At the PBEsol level, Hf incorporated on the Ir sublattice in honeycomb lithium iridate (1 out of 6) shows a ΔE_sub of -7.61 eV. At the PBEsol level, Zr incorporated on the Sr sublattice in cubic perovskite strontium metasilicate (1 out of 8) (remark: doubtful: the moment doesn't fit the electron count, so bands are partly filled on this k-mesh) shows a calculated largest Eg near the Fermi energy of 3.009 eV and a calculated energy gap between occupied and unoccupied states of 0.000 eV. At the r²SCAN+SOC level, P substituting for N in β-TaNO (space group P21/c) (1 in 16) (remark: doubtful: it includes the strain energy of another functional's geometry) shows a ΔE_sub of 4.83 eV. According to MACE-MPA-0 (machine-learned potential), alpha-elemental chromium has a cell volume per atom of 11.8 Å³/atom. In experiments on it, the volume is 11.99 Å³/atom (diffraction). According to EAM (force field), Cu2Au3 (space group I4/mmm) has a wavenumber of the lowest-lying optical phonon at the Brillouin zone centre (negative if imaginary) of 58.42 1/cm. According to PBEsol, the (11-20) surface of MnFe2Ni (space group R-3m) (4.9 Å film) (remark: doubtful) has a calculated VBM–CBM gap of 0.00 eV. At the PBEsol level, a neutral vacancy on the Cu sublattice (6-fold site) in ZnCu2O4 (space group R3m) (cell size N_atoms = 28) shows a density of states within about 0.4 eV of the Fermi energy of 0.822 states/eV per atom. At the r2SCAN level, the (10-10) face of hcp elemental erbium (film thickness 6.1 Å) (remark: doubtful) shows a surface energy of 0.63 J/m^2. At the HSE06 level, KAgC2 (space group P42/mmc) shows a calculated VBM–CBM gap of 3.65 eV. According to HSE06, scheelite-type BaWO4 (space group I41/a) has a calculated largest Eg near the Fermi energy of 6.418 eV and a calculated energy gap between occupied and unoccupied states of 6.418 eV. At the r²SCAN+rVV10 level, a nanosheet of ordered W0.5Mo0.5Te2 (space group Cmm2) (N = 2 layers) shows an energy of cleavage of 0.34 J/m^2. According to r2SCAN, the (110) face of In3Te (space group P4/mmm) (film thickness 11.1 Å) has a calculated VBM–CBM gap of 0.00 eV. According to HSE06, As substituting for Ge in Ta3GeN (space group Cmcm) (1 in 6) has a density of states within about 0.4 eV of the Fermi energy of 0.341 states/eV per atom. At the HSEsol level, vanadium incorporated on the Ta sublattice in WTaSSe3 (space group P-6m2) (1 out of 6) shows a net spin magnetisation per cell of 4.794 μB and a maximum local spin moment of 1.764 μB. At the HSEsol+SOC level, the (010) face of zirconium monogermanide (space group Cmcm) (film thickness 10.1 Å) shows an E_vac − EF of 3.41 eV. At the HSE03 level, Au2Ca2Ba (space group I4/mmm) shows a density of states within about 0.4 eV of the Fermi energy of 0.612 states/eV per atom. According to BLYP, the (001) face of Ag6Pd2Mg (space group C2/m) (film thickness 12.0 Å) (remark: doubtful: it includes the strain energy of another functional's geometry) has a surface energy of 0.60 J/m^2. At the PBEsol+DMFT level, PtRhW (space group I4mm) shows a maximum dynamically screened moment of a d shell in the paramagnetic state of 0.105 μB, a largest instantaneous d-shell magnetic moment of 1.264 μB and a mass enhancement factor of 1.063. At the r2SCAN level, a neutral Pd-on-Mg antisite in Mg2PdBi (space group P4/mmm) (32-atom cell, from the pure elements) shows an E_form of 0.20 eV. According to PBEsol, the (100) face of Al2FeMn (space group I-4m2) (film thickness 5.4 Å) has an E_vac − EF of 4.44 eV. At the r²SCANh level, Al substituting for In (site 1 of 3) in ScIn3GaN5 (space group Imm2) (1 in 15) shows a calculated largest Eg near the Fermi energy of 1.436 eV and a calculated energy gap between occupied and unoccupied states of 1.436 eV. At the r2SCAN level, GaGe2Sb (space group I-42d) shows a density of states within about 0.4 eV of the Fermi energy of 0.044 states/eV per atom. At the HSE06 level, Na substituting for Si in Y5Si3 (space group P63/mcm) (1 in 12) shows a ΔE_sub of 4.11 eV. According to PBEsol, Ag2B2SSe3 (space group C2) has a bulk modulus K of 86 GPa. At the PBEsol level, CsNa2TaSe3S (space group Cm) shows a theoretical density of 4.197 g/cm3, a mean nearest-neighbour (NN) spacing of 2.599 Å, an a of 8.967 Å, a cell parameter along the b axis of 10.79 Å, a c of 6.670 Å and a ∠(a, c) of the conventional cell of 129.6 °. According to r²SCAN+rVV10+SOC, HfY2N3 (space group P-3m1) has a density of states within about 0.4 eV of the Fermi energy of 0.179 states/eV per atom. According to r2SCAN, the (11-20) face of Al2PtSr (space group R-3m) (film thickness 10.8 Å) has an E_vac − EF of 3.66 eV. According to r2SCAN, NpSe (space group Fm-3m) has a magnetization M of 2.22 μB/atom. According to HISS, a thin film exposing the (100) face of CoScC2 (around 12 Å in thickness) has a calculated VBM–CBM gap of 0.00 eV. According to r2SCAN, neutral interstitial N in NiCoLa (space group P-6m2) (cell size N_atoms = 24) (remark: doubtful: the average over energy may be far from the value at the Fermi level itself, and can even change the other way) has a density of states within about 0.4 eV of the Fermi energy of 0.870 states/eV per atom. According to HSE06, Al2Pd2Ti3 (space group R-3m) has a density of states within about 0.4 eV of the Fermi energy of 0.296 states/eV per atom, a spin polarization near the Fermi level of 25.13 % and a maximum local spin moment of 1.334 μB. According to r2SCAN, Nb substituting for Sc in Sc4RuIr3 (space group I4/mmm) (1 in 16) has a density of states within about 0.4 eV of the Fermi energy of 0.233 states/eV per atom.